{"compound": "delta-hafnium mononitride", "method": "DFT (PBE)", "atomic volume [Å^3/atom]": 12, "observed": "volume 11.53 Å³/atom (diffraction)"}
{"compound": "O2 Ti1 Zr1", "space_group": "#150", "method": "DFT (PBE)", "atomic volume [Å^3/atom]": 12}
{"compound": "PdTe₂ (palladium ditelluride)", "space_group": "#164", "method": "DFT (PBEsol)", "atomic volume [Å^3/atom]": 24, "observed": "volume 23.90 Å³/atom (113 K, diffraction)"}
{"compound": "Al1 O3 Ti1", "space_group": "#161", "method": "DFT (PBEsol)", "atomic volume [Å^3/atom]": 9}